SiC7 in P-43m; revPBE; calculated minimum direct band gap: 2.986 eV
SD-Li2PNO2, +3% (010) biaxial strain, out-of-plane dimension fixed; HSE06@PBE; calculated minimum direct band gap: 6.987 eV
ordered Ge0.125Si0.875 in Cmm2, at 3 GPa; GFN1-xTB (tight binding) (remark: doubtful: the gap is so narrow that the bands may be crossed or inverted); calculated minimum direct band gap: 0.236 eV
C3Si in P3m1; AM05; calculated minimum direct band gap: 2.987 eV
Na2CaOF2 in P4/mmm; GW (G0W0 from PBE); calculated minimum direct band gap: 4.514 eV
ScIn2GaN4 in Cm, ε_biax = -0.5% in the (001) plane; HSE; calculated minimum direct band gap: 2.103 eV
cubic zinc telluride, ε_biax = -1% in the (001) plane; HSE06@PBE; calculated minimum direct band gap: 1.922 eV [experimental value: unstrained ZnTe (F-43m): band gap = 2.26 eV (298 K)]
Ga6AlAs6Sb in Cm, +1.6% biaxial strain in the (001) plane; HSE06@PBE; calculated minimum direct band gap: 0.837 eV
Ga2AlN3 in Cm; HSE06@PBE; calculated minimum direct band gap: 3.899 eV [experimental value: Ga2AlN3 (alloy, P63mc): band gap = 4.09 eV (film, photoluminescence peak)]
ordered GaSe0.5S0.5 in P-6m2; HSE06@PBE; calculated minimum direct band gap: 1.877 eV
TlSnF3 in Pm-3m, at 1.5 GPa; HSE06@PBE; calculated minimum direct band gap: 2.031 eV
Sb2Te2ClI in P3m1; GW (G0W0 from PBEsol); calculated minimum direct band gap: 0.996 eV
WSSe in P-6m2, -2.4% (0001) biaxial strain, out-of-plane dimension fixed; r²SCAN+rVV10; calculated minimum direct band gap: 1.891 eV [experimental value: WSSe (alloy, P63/mmc): optical gap = 1.77 eV (1 layer, micro-photoluminescence peak)]
Ge2Sc2O5 in P-3m1; PBE0; calculated minimum direct band gap: 2.144 eV
Cd2HgZnS4 in P3m1, +1.6% (0001) biaxial strain, out-of-plane dimension fixed; HSE06@PBE; calculated minimum direct band gap: 1.520 eV
O1-nickel(IV) oxide, ε_biax = +0.75% in the (0001) plane; GW (G0W0 from PBE); calculated minimum direct band gap: 1.707 eV
silicon(IV) oxide in Fd-3m, uniaxial strain ε = -1.2% along [111]; GGA-PBEsol; calculated minimum direct band gap: 5.475 eV [experimental value: unstrained SiO2 (P42/mnm): optical gap = 8.75 eV (single crystal, 290 K, optical absorption threshold)]
Y3AlO6 in R3; LDA; calculated minimum direct band gap: 4.519 eV
ordered GaTe0.5Se0.5, two-dimensional crystal; HSE; calculated minimum direct band gap: 1.986 eV
Ba3PbTa2O9 in P-3m1; HSE06@PBE; calculated minimum direct band gap: 3.853 eV
ordered InP0.5As0.5 in R3m; HSE; calculated minimum direct band gap: 0.385 eV
magnesium metagermanate in C2/m, uniaxial [100] strain of +1.5%, laterally clamped; HSE06@PBE; calculated minimum direct band gap: 4.475 eV [experimental value: unstrained MgGeO3 (Pbca): optical gap = 5.68 eV (polycrystal, 295 K, diffuse reflectance)]
anatase TiO2 in I41/amd, +1.5% biaxial strain in the (100) plane; HSE; calculated minimum direct band gap: 3.962 eV [experimental value: unstrained TiO2 (anatase, I41/amd): smallest direct gap = 3.98 eV (experiment quoted from earlier work)]
rutile tin(IV) oxide, ε_biax = -1% in the (110) plane; r²SCAN; calculated minimum direct band gap: 1.974 eV [experimental value: SnO2 (P42/mnm): band gap = 3.6 eV (n-type)]